Relaxed structures from a DFT study of interstitial Zn in BN (F-43m); neutral

They can include metastable forms, forms that only their symmetry keeps from distorting, and reference structures, such as a clean host or a free molecule. Many lattices were held, and may come from another functional.

A supercell with the defect (32 B, 32 N and 1 Zn atoms), relaxed in r2SCAN:
65
Lattice="0 7.2267 0 -7.2267 0 0 0 0 7.2267" pbc="T T T"
B -5.405 1.829 0.038
B -1.773 1.811 0.015
B -0.018 3.607 0.011
B -5.468 5.355 0.047
B -0.004 7.194 0.025
B -3.568 0.113 0.073
B -3.615 3.529 0.071
N -6.319 0.899 0.904
N -0.901 2.722 0.911
N -6.343 4.488 0.95
N -2.72 4.529 0.885
N -4.502 6.319 0.886
N -0.92 6.328 0.923
N -2.669 0.938 0.954
N -4.52 2.713 0.968
B -5.415 0.005 1.788
B -1.789 0.012 1.804
B -7.225 1.816 1.802
B -3.607 1.827 1.813
B -5.429 3.617 1.826
B -1.805 3.631 1.805
B -3.606 5.428 1.791
B -0.01 5.424 1.822
N -4.513 0.944 2.657
N -0.916 0.914 2.681
N -6.33 2.742 2.692
N -2.705 2.719 2.691
N -4.507 4.508 2.696
N -0.918 4.534 2.727
N -6.32 6.33 2.699
N -2.679 6.339 2.674
B -3.565 0.089 3.487
B -0.02 0.033 3.579
B -5.458 1.822 3.571
B -1.791 1.838 3.594
B -7.223 3.636 3.613
B -3.626 3.557 3.575
B -5.382 5.431 3.574
B -1.817 5.441 3.623
N -4.383 6.395 4.246
N -6.462 1.038 4.364
N -2.68 0.957 4.49
N -4.538 2.677 4.506
N -0.901 2.738 4.512
N -2.707 4.371 4.509
N -6.301 4.528 4.53
N -0.906 6.335 4.525
B -1.73 0.097 5.413
B -3.583 1.832 5.444
B -0.014 1.828 5.387
B -5.489 3.516 5.425
B -1.778 3.566 5.431
B -3.639 6.17 5.418
Zn -5.464 0.028 5.454
B -3.712 4.751 5.503
B -0.022 5.395 5.451
N -0.853 0.933 6.32
N -6.363 2.68 6.325
N -2.669 2.705 6.344
N -0.942 4.502 6.317
N -4.63 4.267 6.433
N -2.608 6.549 6.36
N -4.376 1.066 6.475
N -6.45 6.153 6.47
B -1.809 5.447 7.222

A supercell with the defect (108 B, 108 N and 1 Zn atoms), relaxed in r2SCAN:
217
Lattice="0 10.84 0 -10.84 0 0 0 0 10.84" pbc="T T T"
B -3.598 0.013 0
B -9.008 1.847 0.033
B -5.387 1.844 0.017
B -7.216 3.622 0.02
B -3.598 3.615 0.007
B -0.007 3.602 0.001
B -9.052 5.382 0.019
B -5.406 5.395 0.017
B -1.817 5.411 0.007
B -3.621 7.223 0.005
B -0.032 7.192 0.019
B -1.822 9.02 0.009
B -0.022 10.794 0.032
B -7.178 0.122 0.079
B -7.239 7.108 0.074
B -9.086 8.953 0.055
N -9.931 0.894 0.905
N -2.704 0.903 0.908
N -8.126 2.748 0.948
N -4.496 2.724 0.918
N -0.902 2.702 0.905
N -9.95 4.503 0.917
N -6.313 4.511 0.925
N -2.709 4.515 0.911
N -4.517 6.32 0.908
N -0.922 6.307 0.918
N -6.34 8.126 0.885
N -2.724 8.123 0.909
N -8.117 9.928 0.891
N -4.513 9.944 0.904
N -0.937 9.922 0.938
N -6.276 0.95 0.971
N -8.139 6.26 0.959
N -9.959 8.071 0.96
B -5.401 0.014 1.828
B -10.838 1.798 1.805
B -7.214 1.834 1.838
B -3.601 1.809 1.812
B -9.035 3.62 1.83
B -5.409 3.617 1.821
B -1.805 3.609 1.809
B -7.227 5.394 1.84
B -3.612 5.419 1.814
B -0.011 5.409 1.818
B -9.047 7.194 1.843
B -5.419 7.226 1.805
B -1.818 7.22 1.816
B -7.23 9.032 1.8
B -3.616 9.034 1.809
B -0.017 9.014 1.829
B -9.032 10.834 1.8
B -1.816 10.832 1.819
N -8.126 0.903 2.71
N -4.5 0.907 2.719
N -0.905 0.9 2.711
N -9.941 2.708 2.713
N -6.312 2.724 2.727
N -2.706 2.712 2.711
N -8.132 4.514 2.733
N -4.511 4.522 2.716
N -0.91 4.513 2.714
N -9.948 6.307 2.73
N -6.321 6.323 2.713
N -2.716 6.322 2.716
N -8.131 8.122 2.713
N -4.52 8.129 2.707
N -0.918 8.12 2.725
N -9.938 9.928 2.71
N -6.318 9.935 2.708
N -2.717 9.933 2.716
B -7.221 0.002 3.607
B -3.607 0.001 3.612
B -9.035 1.808 3.606
B -5.409 1.813 3.614
B -1.807 1.807 3.609
B -7.224 3.619 3.616
B -3.609 3.617 3.614
B -0.006 3.613 3.611
B -9.04 5.415 3.621
B -5.416 5.424 3.615
B -1.811 5.42 3.617
B -7.226 7.224 3.612
B -3.616 7.228 3.616
B -0.009 7.221 3.623
B -9.034 9.03 3.612
B -5.417 9.033 3.608
B -1.814 9.031 3.62
B -0.002 10.838 3.609
N -9.942 0.906 4.505
N -6.313 0.911 4.502
N -2.713 0.904 4.506
N -8.13 2.724 4.496
N -4.511 2.716 4.513
N -0.911 2.715 4.507
N -9.945 4.523 4.509
N -6.32 4.519 4.51
N -2.712 4.521 4.516
N -8.132 6.317 4.511
N -4.516 6.327 4.518
N -0.911 6.324 4.521
N -9.939 8.126 4.516
N -6.319 8.126 4.51
N -2.717 8.129 4.523
N -8.126 9.936 4.511
N -4.506 9.936 4.506
N -0.907 9.934 4.513
B -9.032 0.015 5.401
B -5.394 0.006 5.393
B -1.818 0.004 5.404
B -7.225 1.838 5.385
B -3.608 1.813 5.411
B -0.012 1.815 5.401
B -9.043 3.623 5.397
B -5.414 3.622 5.411
B -1.81 3.618 5.414
B -7.229 5.404 5.404
B -3.612 5.425 5.418
B -0.008 5.421 5.416
B -9.035 7.215 5.408
B -5.423 7.223 5.416
B -1.809 7.229 5.424
B -7.214 9.032 5.401
B -3.615 9.034 5.422
B 0.001 9.037 5.418
N -4.505 0.914 6.311
N -0.938 0.906 6.284
N -8.126 0.964 6.259
N -9.949 2.747 6.279
N -6.315 2.729 6.305
N -2.713 2.718 6.313
N -8.135 4.509 6.309
N -4.511 4.52 6.316
N -0.914 4.525 6.315
N -9.941 6.317 6.319
N -6.324 6.291 6.3
N -2.714 6.329 6.323
N -8.118 8.1 6.3
N -4.53 8.128 6.335
N -0.901 8.132 6.327
N -9.933 9.943 6.311
N -2.713 9.936 6.321
N -6.286 9.952 6.276
B -7.178 0.101 7.094
B -3.608 0.008 7.217
B -0.027 0.033 7.193
B -5.4 1.843 7.209
B -1.816 1.814 7.212
B -9.066 1.851 7.182
B -7.229 3.612 7.217
B -3.605 3.623 7.219
B -0.018 3.62 7.211
B -9.051 5.389 7.213
B -5.414 5.403 7.219
B -1.811 5.425 7.222
B -7.24 7.142 7.182
B -10.837 7.227 7.226
B -3.613 7.225 7.23
B -8.995 9.034 7.183
B -5.428 9.045 7.226
B -1.804 9.036 7.231
N -7.993 10.008 7.857
N -10.08 1.055 7.972
N -2.705 0.907 8.124
N -6.292 0.967 8.104
N -8.134 2.721 8.126
N -4.496 2.731 8.122
N -0.941 2.741 8.12
N -9.955 4.503 8.123
N -6.318 4.51 8.126
N -2.71 4.524 8.127
N -8.153 6.265 8.119
N -4.498 6.294 8.132
N -0.911 6.319 8.128
N -6.315 7.956 8.121
N -9.915 8.12 8.147
N -2.718 8.128 8.131
N -4.524 9.95 8.134
N -0.901 9.933 8.134
B -5.346 0.114 9.026
B -3.581 1.836 9.031
B -0.031 1.835 8.994
B -9.043 3.605 9.031
B -5.395 3.628 9.037
B -1.817 3.622 9.029
B -7.231 5.381 9.036
B -3.602 5.407 9.036
B -0.033 5.388 9.034
B -9.113 7.104 9.042
B -5.385 7.147 9.043
B -1.825 7.211 9.038
B -3.618 9.036 9.031
B -7.252 9.774 9.033
B -1.8 10.837 9.03
Zn -9.084 0.037 9.072
B -7.191 1.866 9.057
B -7.324 8.347 9.119
B -0.026 8.99 9.07
N -0.899 0.891 9.932
N -4.463 0.963 9.938
N -9.941 2.712 9.935
N -2.695 2.72 9.938
N -6.28 2.756 9.946
N -8.135 4.503 9.946
N -4.498 4.516 9.944
N -0.922 4.505 9.94
N -9.994 6.257 9.947
N -2.722 6.315 9.94
N -4.534 8.13 9.928
N -0.943 8.085 9.945
N -2.714 9.934 9.937
N -6.315 6.269 9.959
N -8.249 7.856 10.048
N -6.22 10.168 9.974
N -7.979 1.077 10.087
N -10.067 9.754 10.089
B -1.795 1.8 10.838
B -5.419 9.061 10.832

A supercell with the defect (32 B, 32 N and 1 Zn atoms), relaxed in HSE06 with r2SCAN's correction to the forces for the k-mesh:
65
Lattice="0 7.1949 0 -7.1949 0 0 0 0 7.1949" pbc="T T T"
B -5.384 1.813 0.038
B -1.768 1.794 0.015
B -0.02 3.583 0.01
B -5.444 5.321 0.047
B -0.008 7.154 0.026
B -3.554 0.101 0.074
B -3.601 3.505 0.07
N -6.296 0.884 0.901
N -0.902 2.699 0.909
N -6.32 4.457 0.948
N -2.713 4.498 0.882
N -4.487 6.28 0.883
N -0.92 6.289 0.922
N -2.661 0.923 0.952
N -4.505 2.689 0.965
B -1.784 0.002 1.796
B -3.593 1.809 1.804
B -0.001 1.799 1.793
B -5.407 3.592 1.816
B -1.8 3.606 1.796
B -3.592 5.395 1.784
B -0.013 5.391 1.814
B -5.393 7.19 1.78
N -4.498 0.928 2.648
N -0.917 0.899 2.671
N -6.307 2.72 2.681
N -2.698 2.695 2.68
N -4.492 4.477 2.685
N -0.919 4.503 2.716
N -6.296 6.291 2.69
N -2.672 6.3 2.663
B -3.55 0.08 3.472
B -0.024 0.022 3.561
B -5.436 1.806 3.553
B -1.785 1.821 3.577
B -3.614 3.532 3.557
B -7.194 3.61 3.596
B -5.361 5.395 3.56
B -1.814 5.406 3.608
N -4.364 6.35 4.232
N -6.441 1.026 4.343
N -2.673 0.941 4.473
N -4.522 2.655 4.487
N -0.903 2.715 4.493
N -2.698 4.343 4.487
N -6.278 4.497 4.511
N -0.906 6.296 4.506
Zn -5.448 0.021 5.431
B -1.723 0.089 5.388
B -3.569 1.816 5.419
B -0.018 1.813 5.363
B -5.469 3.491 5.399
B -1.773 3.542 5.406
B -0.026 5.361 5.425
B -3.618 6.138 5.398
B -3.698 4.717 5.477
N -0.853 0.919 6.294
N -6.34 2.656 6.299
N -2.663 2.684 6.316
N -0.943 4.471 6.291
N -2.594 6.509 6.338
N -4.358 1.05 6.449
N -4.619 4.239 6.407
N -6.429 6.112 6.445
B -1.803 5.415 7.19

A supercell with the defect (32 B, 32 N and 1 Zn atoms), relaxed in PBEsol with r2SCAN's correction to the forces for the k-mesh:
65
Lattice="0 7.2134 0 -7.2134 0 0 0 0 7.2134" pbc="T T T"
B -5.4 1.817 0.037
B -1.772 1.798 0.015
B -0.02 3.593 0.01
B -5.456 5.335 0.047
B -0.007 7.174 0.024
B -3.562 0.098 0.076
B -3.609 3.514 0.068
N -6.312 0.886 0.903
N -0.904 2.706 0.912
N -2.72 4.509 0.884
N -4.498 6.296 0.886
N -0.922 6.304 0.923
N -2.667 0.926 0.955
N -4.517 2.695 0.967
N -6.338 4.468 0.951
B -1.786 0.002 1.801
B -3.601 1.815 1.808
B 0 1.803 1.798
B -5.421 3.6 1.821
B -1.804 3.616 1.801
B -3.601 5.408 1.788
B -0.014 5.405 1.817
B -5.407 7.208 1.784
N -4.509 0.932 2.653
N -0.917 0.901 2.679
N -6.323 2.725 2.69
N -2.704 2.703 2.688
N -4.504 4.487 2.691
N -0.922 4.514 2.725
N -6.314 6.306 2.695
N -2.678 6.315 2.67
B -3.556 0.082 3.476
B -0.023 0.019 3.572
B -5.446 1.809 3.563
B -1.788 1.826 3.587
B -3.623 3.544 3.569
B -7.212 3.619 3.605
B -5.378 5.408 3.565
B -1.821 5.42 3.62
N -4.38 6.366 4.228
N -6.452 1.023 4.36
N -2.68 0.942 4.483
N -4.532 2.662 4.499
N -0.904 2.721 4.505
N -2.706 4.361 4.502
N -6.294 4.508 4.522
N -0.908 6.312 4.518
Zn -5.453 0.013 5.443
B -1.728 0.087 5.4
B -3.577 1.82 5.43
B -0.017 1.816 5.379
B -5.481 3.501 5.413
B -1.779 3.553 5.421
B -0.025 5.375 5.437
B -3.655 6.174 5.423
B -3.714 4.741 5.491
N -0.855 0.921 6.311
N -6.357 2.663 6.317
N -2.67 2.69 6.332
N -0.944 4.482 6.307
N -4.632 4.248 6.427
N -2.6 6.523 6.355
N -4.37 1.051 6.463
N -6.443 6.13 6.46
B -1.808 5.428 7.206
